DFT-PBE run on 3R-MoSSe (space group R3m), +1% biaxial strain in the (0001) plane finished: mean electron effective mass = 0.62 electron masses
rSCAN run on cubic perovskite HfSrO₃ finished: calculated band gap = 4.34 eV [experimental value: band gap 6.1 eV (cubic perovskite)]
DFT-r2SCAN run on CsRbFCl (space group P4mm), +1.5% uniaxial strain along [110], other dimensions held finished: calculated band gap = 5.30 eV
DFT-PBE run on CrGaP (space group P6̄2m, no. 189), in the TiCrP lattice finished: density of states within about 0.2 eV of the Fermi level = 0.738 states/eV per atom
DFT-PBEsol run on diamond (C) finished: density = 3.563 g/cm³, mean distance to the nearest neighbour = 1.538 Å, lattice constant a = 3.551 Å, mean distance from the C site to its 4 nearest neighbours = 1.538 Å [experimental value: density 3.5 g/cm³ (diamond, CVD), a = 3.57 Å (diamond, experimental reference value)]
rSCAN run on hcp Ru (space group P63/mmc), at 12 GPa finished: volume = 13.1 Å³ per atom [experimental value: Ru (P63/mmc) at ambient pressure: volume 13.57 Å³/atom (diffraction)]
AM05 run on SiGe (space group P3m1, no. 156) finished: calculated smallest direct gap = 0.772 eV
HSE06@PBE run on SnGeSi₂O₈ (space group Pm, no. 6) finished: calculated band gap = 4.20 eV